At the r2SCAN level, NiSi₃P₄ (I-42m) ((001) in-plane biaxial strain of -1%) shows a cell length a of 5.112 Å, a lattice parameter c of 10.45 Å, a ρ_calc of 3.246 g/cm3, an average nearest-neighbour interatomic distance of 2.187 Å, a smallest first-neighbour distance of nickel of 2.143 Å and a largest Ni–ligand distance in the first coordination shell of 2.143 Å. Experiment gives unstrained NiSi3P4 (I-42m) a = 5.16, c = 10.35 Å (diffraction).
According to PBEsol, zinc blende cadmium telluride (pressurized to 8 GPa) has a cell length a of 6.182 Å, a ρ_calc of 6.748 g/cm3, an average nearest-neighbour interatomic distance of 2.677 Å, a smallest first-neighbour distance of cadmium of 2.677 Å, a largest Cd–ligand distance in the first coordination shell of 2.677 Å and a relative volume change of -12.77 %. Measurements on CdTe (cubic, F-43m) at ambient pressure find a density of 5.86 g/cm³. Measurements on CdTe (zinc blende, F-43m) at ambient pressure find a = 6.483 Å.
According to PBEsol, ordered Mg₀.₅Zn₀.₅O (P-6m2) has a cell length a of 3.475 Å, a lattice parameter c of 4.281 Å, a ρ_calc of 4.513 g/cm3, an average nearest-neighbour interatomic distance of 2.006 Å, a smallest first-neighbour distance of oxygen of 2.006 Å and a largest O–ligand distance in the first coordination shell of 2.141 Å.
According to PBEsol, intermetallic LaPb₃ (Pm-3m) has a cell length a of 4.881 Å, a ρ_calc of 10.86 g/cm3, an average nearest-neighbour interatomic distance of 3.451 Å, a smallest first-neighbour distance of lead of 3.451 Å and a largest Pb–ligand distance in the first coordination shell of 3.451 Å. Experimentally, it has a = 4.905 Å.
At the PBEsol level, molybdenum phosphide (MoP) (P-6m2) (-1% axial strain in the [11-20] direction) shows a cell length a of 3.207 Å, a lattice parameter c of 3.178 Å, a ρ_calc of 7.496 g/cm3, an average nearest-neighbour interatomic distance of 2.433 Å, a smallest first-neighbour distance of molybdenum of 2.433 Å and a largest Mo–ligand distance in the first coordination shell of 2.439 Å. In the lab, unstrained MoP (P-6m2) shows a = 3.223, c = 3.191 Å (diffraction). In the lab, unstrained MoP (hexagonal, P-6m2) shows a density of 7.34 g/cm³ (298 K).
At the PBEsol level, ZnO (F-43m) (+1.5% biaxial strain in the (111) plane) shows a cell length a of 4.585 Å, a ρ_calc of 5.612 g/cm3, an average nearest-neighbour interatomic distance of 1.982 Å, a smallest first-neighbour distance of oxygen of 1.982 Å, a largest O–ligand distance in the first coordination shell of 1.987 Å and a strain along the (111) plane normal of -1.308 %. As measured, unstrained ZnO (P63mc) has a density of 5.61 g/cm³ (bulk). As measured, unstrained ZnO (zinc-blende, F-43m) has a = 4.47 Å.
At the PBEsol level, cubic BAs (F-43m) shows a cell length a of 4.774 Å, a ρ_calc of 5.232 g/cm3, an average nearest-neighbour interatomic distance of 2.067 Å, a smallest first-neighbour distance of boron of 2.067 Å and a largest B–ligand distance in the first coordination shell of 2.067 Å. In experiments on it, a = 4.777 Å and the density is 5.22 g/cm³ (zincblende, 300 K).
According to r2SCAN, CsK2Sb (Fm-3m) has a cell length a of 8.647 Å, a ρ_calc of 3.420 g/cm3 and an average nearest-neighbour interatomic distance of 3.744 Å. When it is measured, a = 8.61 Å (DO3 type, cubic).
According to r2SCAN, vacancy-ordered double perovskite cesium hexachlorostannate (Fm-3m) has a cell length a of 10.46 Å, a ρ_calc of 3.463 g/cm3 and an average nearest-neighbour interatomic distance of 2.732 Å. In the lab, it shows a = 10.381 Å (cubic).
At the PBEsol level, the zirconium titanium carbide Zr₂TiC₃ (P-3m1) shows a cell length a of 3.225 Å, a lattice parameter c of 7.859 Å, a ρ_calc of 6.249 g/cm3 and an average nearest-neighbour interatomic distance of 2.262 Å.
At the PBEsol level, AlBNP (P3m1) shows a cell length a of 3.159 Å, a lattice parameter c of 5.310 Å, a ρ_calc of 2.995 g/cm3, an average nearest-neighbour interatomic distance of 1.767 Å, a smallest first-neighbour distance of nitrogen of 1.592 Å and a largest N–ligand distance in the first coordination shell of 1.592 Å.
According to r2SCAN, calcite-type zinc carbonate has a cell length a of 4.661 Å, a lattice parameter c of 14.95 Å, a ρ_calc of 4.440 g/cm3 and an average nearest-neighbour interatomic distance of 1.454 Å. When ZnCO3 (R-3c) is measured, a = 4.66, c = 14.99 Å (smithsonite) and the density is 4398 kg/m³ (trigonal, 298 K).
According to PBEsol, γ-titanium aluminide (pressurized to 20 GPa) has a cell length a of 2.677 Å, a lattice parameter c of 3.869 Å, a ρ_calc of 4.483 g/cm3, an average nearest-neighbour interatomic distance of 2.677 Å, a smallest first-neighbour distance of aluminum of 2.677 Å and a largest Al–ligand distance in the first coordination shell of 2.706 Å. Experimentally, TiAl (tetragonal P4/mmm) has a = 2.826, c = 4.074 Å (phase in multiphase Dy-doped Ti-Al alloy, XRD Rietveld refinement). Experimentally, TiAl (γ, tetragonal, P4/mmm) at ambient pressure has a density of 3.84 g/cm³.
According to PBEsol, WGeSi (P4/nmm) has a cell length a of 3.252 Å, a lattice parameter c of 8.021 Å, a ρ_calc of 11.14 g/cm3 and an average nearest-neighbour interatomic distance of 2.596 Å.
At the PBEsol level, B2 ScAl (Pm-3m) shows a cell length a of 3.345 Å, a ρ_calc of 3.193 g/cm3 and an average nearest-neighbour interatomic distance of 2.896 Å. Measurements on it find a = 3.45 Å (CsCl type, 298 K).
According to PBEsol, D022 TiAl3 (I4/mmm) (-2% uniaxial strain along [110]) has a cell length a of 3.779 Å, a lattice parameter c of 8.583 Å, a ρ_calc of 3.491 g/cm3, an average nearest-neighbour interatomic distance of 2.645 Å, a smallest first-neighbour distance of aluminum of 2.645 Å and a largest Al–ligand distance in the first coordination shell of 2.859 Å. Experiment gives unstrained TiAl3 (I4/mmm) a density of 3.36 g/cm³. Experiment gives unstrained TiAl3 (tetragonal, I4/mmm) a = 3.848 Å.
According to PBEsol, thallium indium disulfide-II (R-3m) has a cell length a of 3.845 Å, a lattice parameter c of 21.97 Å, a ρ_calc of 6.790 g/cm3, an average nearest-neighbour interatomic distance of 2.769 Å and a minimum pair distance r_min around In sites of 2.645 Å. Experimentally, it has a = 3.83, c = 22.23 Å (α-NaFeO2 type, normal conditions, quenched high-pressure phase).
At the PBEsol level, fluorite calcium fluoride shows a cell length a of 5.425 Å, a ρ_calc of 3.248 g/cm3, an average nearest-neighbour interatomic distance of 2.349 Å, a smallest first-neighbour distance of calcium of 2.349 Å and a largest Ca–ligand distance in the first coordination shell of 2.349 Å. In the lab, CaF2 (Fm-3m) shows a = 5.45 Å and a density of 3.18 g/cm³ (cubic, 293 K).
At the PBEsol level, fcc calcium (pressurized to 1.5 GPa) shows a cell length a of 5.321 Å, a ρ_calc of 1.767 g/cm3, an average nearest-neighbour interatomic distance of 3.762 Å, a smallest first-neighbour distance of calcium of 3.762 Å, a largest Ca–ligand distance in the first coordination shell of 3.762 Å and a relative volume change of -7.252 %. In experiments on Ca (α, Fm-3m) at ambient pressure, the density is 1.55 g/cm³ (300 K). In experiments on Ca (α, fcc, Fm-3m) at ambient pressure, a = 5.56 Å (298 K).
According to PBEsol, intermetallic NbRuAl₂ (I-4m2) has a cell length a of 3.947 Å, a lattice parameter c of 7.684 Å, a ρ_calc of 6.879 g/cm3 and an average nearest-neighbour interatomic distance of 2.754 Å.
At the PBEsol level, intermetallic CaPb₃ (Pm-3m) shows a cell length a of 4.859 Å, a ρ_calc of 9.579 g/cm3 and an average nearest-neighbour interatomic distance of 3.436 Å. Experimentally, it has a = 4.9 Å (cP4).
At the PBEsol level, otavite (CdCO3) (R-3c) (at 12 GPa) shows a cell length a of 4.925 Å, a lattice parameter c of 14.81 Å, a ρ_calc of 5.524 g/cm3, an average nearest-neighbour interatomic distance of 1.472 Å, a smallest first-neighbour distance of cadmium of 2.220 Å and a largest Cd–ligand distance in the first coordination shell of 2.220 Å. When CdCO3 (calcite type (otavite), R-3c) at ambient pressure is measured, a = 4.92, c = 16.298 Å (299 K, X-ray diffraction). When CdCO3 (hexagonal, R-3c) at ambient pressure is measured, the density is 5.026 g/cm³.
According to PBEsol, magnesium silver antimonide (MgAgSb) (F-43m) has a cell length a of 6.471 Å, a ρ_calc of 6.223 g/cm3, an average nearest-neighbour interatomic distance of 2.802 Å and a mean bond length at the Ag site for 8-fold coordination of 2.802 Å.
According to PBEsol, intermetallic OsAl₂ (I4/mmm) ((110) in-plane biaxial strain of -1%) has a cell length a of 3.148 Å, a lattice parameter c of 8.205 Å, a ρ_calc of 9.975 g/cm3, an average nearest-neighbour interatomic distance of 2.579 Å, a smallest first-neighbour distance of osmium of 2.579 Å and a largest Os–ligand distance in the first coordination shell of 3.148 Å. When unstrained OsAl2 (I4/mmm) is measured, a = 3.162, c = 8.302 Å.
At the r2SCAN level, β-lithium antimonide (-0.75% axial strain in the [111] direction) shows a cell length a of 6.515 Å, a ρ_calc of 3.424 g/cm3, an average nearest-neighbour interatomic distance of 2.806 Å, a smallest first-neighbour distance of antimony of 2.804 Å, a largest Sb–ligand distance in the first coordination shell of 2.827 Å and a ⟨ε_⊥⟩ of 0.010 %. In experiments on unstrained Li3Sb (Fm-3m), a = 6.572 Å (powder). In experiments on unstrained Li3Sb (β, Fm-3m), the density is 3.29 g/cm³.
According to PBEsol, the lithium scandium sulfide LiScS₂ (R-3m) (+0.75% axial strain in the [1-100] direction) has a cell length a of 3.666 Å, a lattice parameter c of 17.95 Å, a ρ_calc of 2.780 g/cm3, an average nearest-neighbour interatomic distance of 2.571 Å, a smallest first-neighbour distance of sulfur of 2.558 Å and a largest S–ligand distance in the first coordination shell of 2.625 Å. Measurements on unstrained LiScS2 (R-3m) find a = 3.687 Å (powder diffraction).
At the PBEsol level, half-Heusler TiPdGe (pressurized to 20 GPa) shows a cell length a of 5.682 Å, a ρ_calc of 8.214 g/cm3, an average nearest-neighbour interatomic distance of 2.461 Å, a smallest first-neighbour distance of palladium of 2.461 Å, a largest Pd–ligand distance in the first coordination shell of 2.461 Å and a relative volume change of -9.981 %.
According to PBEsol, dolomite CaMgC₂O₆ (pressurized to 9 GPa) has a cell length a of 4.748 Å, a lattice parameter c of 15.05 Å, a ρ_calc of 3.128 g/cm3, an average nearest-neighbour interatomic distance of 1.461 Å, a smallest first-neighbour distance of calcium of 2.298 Å and a largest Ca–ligand distance in the first coordination shell of 2.298 Å. When CaMgC2O6 (dolomite, R-3) at ambient pressure is measured, the density is 2.87 g/cm³ (from specific gravity). When CaMgC2O6 (R-3) at ambient pressure is measured, a = 4.811, c = 16.047 Å (diffraction).
At the PBEsol level, rock salt lithium chloride shows a cell length a of 5.063 Å, a ρ_calc of 2.169 g/cm3, an average nearest-neighbour interatomic distance of 2.532 Å and a mean bond length at the Cl site for 6-fold coordination of 2.532 Å. Experimentally, LiCl (Fm-3m) has a = 5.13 Å (rock-salt (B1), 298 K) and a density of 2.1 g/cm³ (given as relative density).
According to PBEsol, ZB indium arsenide has a cell length a of 6.093 Å, a ρ_calc of 5.572 g/cm3, an average nearest-neighbour interatomic distance of 2.638 Å and a mean bond length at the As site for 4-fold coordination of 2.638 Å. In the lab, it shows a = 6.058 Å (298 K) and a density of 5.67 g/cm³ (zincblende, 300 K).
According to PBEsol, half-Heusler LiZnAs (F-43m) has a cell length a of 5.882 Å, a ρ_calc of 4.805 g/cm3, an average nearest-neighbour interatomic distance of 2.547 Å, a smallest first-neighbour distance of arsenic of 2.547 Å and a largest As–ligand distance in the first coordination shell of 2.547 Å. As measured, it has a = 5.94 Å (C1) and a density of 4.58 g/cm³ (zincblende).
At the PBEsol level, intermetallic Pt₂Al₃ (P-3m1) ((0001) in-plane biaxial strain of -3%) shows a cell length a of 4.081 Å, a lattice parameter c of 5.310 Å, a ρ_calc of 10.21 g/cm3, an average nearest-neighbour interatomic distance of 2.518 Å, a smallest first-neighbour distance of aluminum of 2.518 Å and a largest Al–ligand distance in the first coordination shell of 3.024 Å. In experiments on unstrained Pt2Al3 (Ni2Al3 type, P-3m1), a = 4.207, c = 5.173 Å (powder XRD with LaB6 standard). In experiments on unstrained Pt2Al3 (phase not stated), the density is 9.862 g/cm³ (phase stable below 1794 K, X-ray).